[PBE0] HfTiO4 in P-4m2, at 20 GPa: theoretical E_gap = 4.72 eV [measured: HfTiO4 (orthorhombic, Pbcn): optical gap 3.42 eV (nanostructure, nanocrystalline sputtered film, allowed indirect transition, optical transmission)]
[DFT (PBEsol)] cubic NaLiMn₄S₈ in F4̄3m, #216, under an applied pressure of 15 GPa: theoretical E_gap = 0.00 eV
[DFT (PBEsol)] Pb4C3Ge in Cm: theoretical E_gap = 0.00 eV
[HSE06@PBE] orthorhombic HfO₂ in Pbca, #61: theoretical E_gap = 5.81 eV [measured: HfO2 (phase not stated): band gap 5.8 eV (approximate value)]
[HSE06@PBE] trigonal B₂AsSb in P3m1, #156, ε_biax = -2.4% in the (0001) plane: theoretical E_gap = 1.10 eV
[HSE03] tetragonal Mg₂LuTaO₆ in P4/mmm, #123: theoretical E_gap = 1.59 eV
[GW (G₀W₀@PBE)] cubic BaSrHfTiO₆ in F4̄3m, #216: theoretical E_gap = 3.90 eV
[DFT (r2SCAN)] rhombohedral AlSc₃O₆ in R3, #146, +3% uniaxial deformation along [0001]: theoretical E_gap = 4.85 eV
[HSE06@PBE] monoclinic W₂Mo₂S₃Te₅ in Pm, #6, -1.5% uniaxial deformation along [100]: theoretical E_gap = 1.22 eV
[DFT (PBEsol)] CsCl-type AlRu: theoretical E_gap = 0.00 eV [measured: band gap 0 eV (metallic, no gap)]
[DFT-LDA] rhombohedral PbTiBr₆ in R3, #146: theoretical E_gap = 1.39 eV
[PBE0@PBE] trigonal MgZnO₂ in P3m1, #156: theoretical E_gap = 4.33 eV [measured: Mg0.5Zn0.5O (alloy): band gap 4.5 eV (film, metastable solid solution)]